Computed values

Calculations on MoTiS₅ [Pmn2₁] with PET-MAD-S 1.6 (machine-learned potential) (remark: doubtful: it relaxed to a cell whose proportions differ from the given one's by over 8%; without LO-TO splitting) yield a highest phonon wavenumber at q = 0 (without LO–TO splitting) of 566 1/cm.

Calculations on SiSn [P63mc] with GFN1-xTB (tight binding) (remark: without LO-TO splitting) yield a highest phonon wavenumber at q = 0 (without LO–TO splitting) of 361 1/cm.

With GGA-PBE, we obtain for Cs₄I₃Br [Im3̄m] (at p = 6 GPa) (remark: without LO-TO splitting) a highest phonon wavenumber at q = 0 (without LO–TO splitting) of 119 1/cm.

With LDA+U, we obtain for ZnHgTe2 [R3m] (+2% biaxial strain in the (0001) plane) (remark: without LO-TO splitting) a highest phonon wavenumber at q = 0 (without LO–TO splitting) of 179 1/cm.

With EAM (force field), we obtain for Ti₂Cu₂Ag [R3m] (remark: without LO-TO splitting) a highest phonon wavenumber at q = 0 (without LO–TO splitting) of 269 1/cm.

Calculations on gallium monosulfide [R3̄m] (uniaxial strain ε = -2% along [11̄00]) with PBE+D3(BJ) (remark: without LO-TO splitting) yield a highest phonon wavenumber at q = 0 (without LO–TO splitting) of 373 1/cm. Experimentally, GaS (3R rhombohedral R-3m) has a highest zone-centre phonon of 362 cm⁻¹ (film, Raman).

With GGA-PBEsol, we obtain for ZnBeS₂ [R3m] (under biaxial strain of +3% in the (0001) plane) (remark: without LO-TO splitting) a highest phonon wavenumber at q = 0 (without LO–TO splitting) of 569 1/cm.

With optB88-vdW, we obtain for In4P3Cl3 [P-1] (remark: without LO-TO splitting) a highest phonon wavenumber at q = 0 (without LO–TO splitting) of 398 1/cm.

With GGA-PBE, we obtain for ZrCs₂F₄I₂ [P4/mmm] (remark: without LO-TO splitting) a highest phonon wavenumber at q = 0 (without LO–TO splitting) of 536 1/cm.

With MACE-MPA-0 (machine-learned potential), we obtain for PdNi [P6₃/mmc] (remark: without LO-TO splitting) a highest phonon wavenumber at q = 0 (without LO–TO splitting) of 251 1/cm.

Calculations on a 2D slab of Ga₂TeSe (uniaxial ε = +4.5% along the shortest lattice translation) with DFT-LDA (remark: without LO-TO splitting) yield a highest phonon wavenumber at q = 0 (without LO–TO splitting) of 296 1/cm.

With GGA-PBE, we obtain for zinc tin trioxide [R3c] (+3% biaxial strain parallel to (0001), zero out-of-plane strain) (remark: without LO-TO splitting) a highest phonon wavenumber at q = 0 (without LO–TO splitting) of 580 1/cm.